Relaxed structures from a DFT study of interstitial Co in GeSi (F-43m)

They can include metastable forms and reference structures, such as a clean host or a free molecule. Learned potentials proposed many of the starting structures, and made any amorphous part.

A periodic cell (CoGe27Si27, charge -2, net moment 3 μB), relaxed in DD-RSH-CAM with forces of up to 0.30 eV/Å left:
55
Lattice="-8.3202 0 8.3202 0 8.3202 8.3202 -8.3202 8.3202 0" pbc="T T T"
Ge -2.738 2.725 0.013
Ge -5.528 5.526 0.04
Ge -8.346 8.321 0.034
Ge -11.044 8.314 2.736
Ge -2.758 5.528 2.773
Ge -5.534 8.301 2.768
Ge -8.324 11.052 2.758
Si -4.14 4.144 4.148
Si -9.694 9.696 4.149
Si -6.926 6.927 4.151
Ge -5.533 5.519 5.535
Ge -8.309 8.303 5.536
Ge -2.764 8.302 5.539
Ge -5.537 11.05 5.532
Ge -11.077 11.065 5.537
Ge -8.331 13.86 5.554
Si -6.93 4.149 6.922
Si -9.691 6.929 6.912
Si -4.148 6.928 6.926
Si -12.472 9.71 6.92
Si -6.927 9.698 6.922
Si -9.705 12.471 6.928
Ge -8.315 5.525 8.301
Ge -11.085 8.295 8.3
Ge -5.535 8.308 8.309
Ge -13.866 11.065 8.307
Ge -8.31 11.074 8.31
Ge -11.077 13.844 8.313
Si -9.692 4.17 9.702
Si -12.457 6.938 9.712
Si -6.932 6.936 9.672
Si -15.243 9.698 9.704
Si -9.699 9.698 9.693
Si -4.15 9.693 9.701
Si -12.472 12.471 9.68
Si -6.924 12.46 9.708
Si -9.693 15.258 9.7
Ge -5.546 5.534 11.041
Ge -8.305 8.299 11.081
Ge -11.084 11.079 11.075
Ge -5.528 11.062 11.088
Ge -8.309 13.839 11.08
Si -15.268 12.483 12.443
Si -12.468 15.276 12.436
Si -9.701 6.937 12.473
Si -12.461 9.698 12.463
Si -6.922 9.705 12.472
Si -9.686 12.468 12.459
Ge -11.059 13.853 13.836
Ge -8.313 11.066 13.859
Co -13.822 13.828 13.917
Ge -13.856 16.624 13.857
Si -9.693 9.694 15.241
Si -12.427 12.457 15.277
Si -15.254 15.286 15.286

A periodic cell (CoGe27Si27, net moment 3 μB), relaxed in DD-RSH-CAM:
55
Lattice="-8.3202 0 8.3202 0 8.3202 8.3202 -8.3202 8.3202 0" pbc="T T T"
Ge -0.036 0.019 0.037
Ge -2.747 2.741 0.029
Ge -5.555 5.542 0.032
Ge -2.738 0.017 2.744
Ge -0.028 2.74 2.75
Ge -2.778 5.545 2.781
Ge -5.548 8.313 2.777
Si -4.164 4.159 4.165
Si -6.933 6.934 4.163
Si -9.709 9.71 4.174
Ge -5.55 0.011 5.548
Ge -11.068 5.544 5.543
Ge -5.547 5.54 5.549
Ge -8.32 8.313 5.55
Ge -2.776 8.313 5.55
Ge -5.55 11.051 5.55
Ge -0.026 5.544 5.554
Ge -11.094 11.091 5.551
Si -6.932 4.161 6.932
Si -9.706 6.946 6.94
Si -4.163 6.934 6.936
Si -12.48 9.715 6.939
Si -6.942 9.704 6.944
Si -9.712 12.482 6.945
Ge -8.319 5.544 8.318
Ge -11.095 8.321 8.322
Ge -5.548 8.313 8.324
Ge -13.868 11.09 8.322
Ge -8.324 11.091 8.326
Ge -11.093 13.863 8.325
Si -9.708 4.184 9.71
Si -12.476 6.945 9.712
Si -6.941 6.945 9.707
Si -15.243 9.709 9.708
Si -9.708 9.714 9.709
Si -4.173 9.708 9.713
Si -12.475 12.48 9.705
Si -6.943 12.48 9.716
Si -9.707 15.259 9.71
Ge -5.546 5.543 11.071
Ge -8.322 8.321 11.096
Ge -11.092 11.09 11.093
Ge -5.549 11.088 11.097
Ge -8.323 13.863 11.096
Si -9.711 6.947 12.477
Si -12.475 9.706 12.476
Si -6.94 9.716 12.479
Si -15.286 12.456 12.45
Si -9.705 12.482 12.473
Si -12.461 15.295 12.456
Ge -8.323 11.091 13.868
Co -13.865 13.821 13.885
Si -9.706 9.71 15.243
Si -12.45 12.454 15.29
Si -15.279 15.295 15.282

A periodic cell (CoGe27Si27, net moment 1 μB), relaxed in DD-RSH-CAM with forces of up to 0.11 eV/Å left:
55
Lattice="-8.3202 0 8.3202 0 8.3202 8.3202 -8.3202 8.3202 0" pbc="T T T"
Ge -0.037 0.017 0.037
Ge -2.741 2.738 0.035
Ge -5.551 5.545 0.033
Ge -2.737 0.016 2.743
Ge -0.034 2.739 2.745
Ge -2.775 5.548 2.779
Ge -5.55 8.312 2.777
Si -4.161 4.162 4.162
Si -6.935 6.932 4.162
Si -9.708 9.711 4.172
Ge -5.549 0.01 5.548
Ge -11.072 5.548 5.544
Ge -5.548 5.535 5.549
Ge -8.32 8.312 5.548
Ge -5.548 11.046 5.55
Ge -11.093 11.09 5.55
Ge -0.023 5.547 5.552
Ge -2.775 8.313 5.551
Si -6.936 4.162 6.936
Si -9.708 6.949 6.939
Si -4.161 6.931 6.936
Si -12.481 9.716 6.937
Si -6.941 9.704 6.945
Si -9.707 12.482 6.941
Ge -8.322 5.548 8.32
Ge -11.097 8.322 8.322
Ge -5.545 8.311 8.323
Ge -13.87 11.088 8.322
Ge -8.324 11.09 8.326
Ge -11.092 13.859 8.325
Si -9.708 4.187 9.71
Si -12.476 6.948 9.713
Si -6.941 6.948 9.706
Si -15.246 9.71 9.709
Si -9.709 9.714 9.709
Si -4.173 9.71 9.713
Si -12.479 12.48 9.708
Si -6.939 12.479 9.712
Si -9.707 15.261 9.71
Ge -5.548 5.545 11.071
Ge -8.321 8.322 11.097
Ge -11.092 11.09 11.093
Ge -5.548 11.086 11.098
Ge -8.324 13.858 11.095
Si -15.29 12.446 12.445
Si -9.709 6.949 12.478
Si -12.475 9.704 12.475
Si -6.938 9.716 12.481
Si -9.709 12.483 12.478
Si -12.461 15.305 12.451
Ge -8.323 11.09 13.868
Co -13.865 13.817 13.887
Si -9.706 9.712 15.245
Si -12.445 12.445 15.296
Si -15.279 15.306 15.286

A periodic cell (CoGe27Si27, charge -1), relaxed in DD-RSH-CAM with forces of up to 0.17 eV/Å left:
55
Lattice="-8.3202 0 8.3202 0 8.3202 8.3202 -8.3202 8.3202 0" pbc="T T T"
Ge -5.552 5.533 0.034
Ge -8.312 5.542 2.777
Ge -2.764 5.529 2.769
Ge -5.54 8.309 2.776
Si -4.159 4.156 4.161
Si -6.936 6.943 4.17
Si -9.696 9.709 4.154
Ge -5.545 5.541 5.549
Ge -2.77 8.309 5.543
Ge -5.521 11.044 5.527
Ge -11.094 11.073 5.546
Ge -0.025 5.532 5.557
Ge -8.321 8.324 5.564
Si -6.938 4.168 6.94
Si -9.725 6.931 6.925
Si -4.166 6.944 6.939
Si -12.49 9.699 6.93
Si -6.935 9.738 6.936
Si -9.722 12.483 6.933
Ge -8.318 0.003 8.319
Ge -2.773 5.543 8.317
Ge -8.328 5.556 8.328
Ge -11.102 8.309 8.321
Ge -5.562 8.325 8.324
Ge -13.864 11.084 8.315
Ge -8.326 11.104 8.329
Si -9.698 4.142 9.698
Si -12.482 6.928 9.716
Si -6.92 6.925 9.727
Si -15.248 9.713 9.716
Si -9.703 9.699 9.708
Si -4.149 9.708 9.695
Si -12.464 12.468 9.683
Si -6.929 12.481 9.727
Si -9.702 15.252 9.707
Ge -13.832 13.829 11.047
Ge -8.315 8.306 11.103
Ge -16.609 11.109 11.118
Ge -11.091 11.084 11.095
Ge -5.541 11.07 11.096
Ge -11.091 16.628 11.094
Si -9.709 6.927 12.485
Si -12.473 9.688 12.476
Si -6.925 9.696 12.491
Si -15.244 12.506 12.513
Si -9.679 12.469 12.468
Si -12.468 15.254 12.473
Co -13.364 13.38 13.367
Ge -11.037 13.832 13.84
Ge -8.31 11.082 13.866
Ge -13.858 16.619 13.864
Si -12.518 12.517 15.239
Si -9.714 9.717 15.251
Si -15.251 15.239 15.258
Ge -11.121 11.116 16.605

A periodic cell (CoGe27Si27, charge -1, net moment 2 μB), relaxed in DD-RSH-CAM with forces of up to 0.13 eV/Å left:
55
Lattice="-8.3202 0 8.3202 0 8.3202 8.3202 -8.3202 8.3202 0" pbc="T T T"
Ge -2.692 0.051 2.692
Ge -2.776 5.542 2.78
Ge -5.542 8.307 2.779
Si -4.162 4.156 4.165
Si -6.932 6.936 4.167
Si -9.685 9.734 4.162
Ge -5.545 5.534 5.548
Ge -11 5.579 5.533
Ge -8.332 8.304 5.548
Ge -2.774 8.306 5.547
Ge -11.093 11.078 5.548
Ge -5.592 10.938 5.588
Ge -8.356 13.824 5.557
Si -6.93 4.159 6.933
Si -4.165 6.935 6.937
Si -12.492 9.708 6.925
Si -9.729 12.483 6.947
Si -9.707 6.97 6.971
Si -6.987 9.678 6.992
Ge -11.05 2.746 8.304
Ge -8.319 5.542 8.325
Ge -11.116 8.331 8.345
Ge -5.545 8.302 8.336
Ge -13.862 11.079 8.318
Ge -11.091 13.861 8.322
Ge -8.35 11.098 8.354
Ge -5.555 13.824 8.363
Si -9.708 4.176 9.707
Si -12.494 6.932 9.715
Si -6.966 6.971 9.715
Si -15.235 9.683 9.68
Si -9.732 9.738 9.736
Si -4.165 9.738 9.688
Si -12.474 12.493 9.687
Si -6.944 12.483 9.733
Si -9.672 15.26 9.677
Ge -8.308 2.743 11.046
Ge -5.53 5.576 11.013
Ge -8.342 8.331 11.121
Ge -11.118 11.111 11.124
Ge -5.545 11.078 11.098
Ge -8.319 13.861 11.096
Si -12.406 15.407 12.42
Si -9.71 6.933 12.497
Si -12.492 9.698 12.495
Si -6.92 9.708 12.494
Si -15.316 12.437 12.504
Si -9.68 12.494 12.477
Co -13.313 13.349 13.312
Ge -8.313 11.078 13.864
Ge -13.852 16.614 13.856
Si -9.677 9.685 15.237
Si -15.211 15.197 15.215
Si -12.505 12.445 15.311
Ge -16.605 16.589 16.607
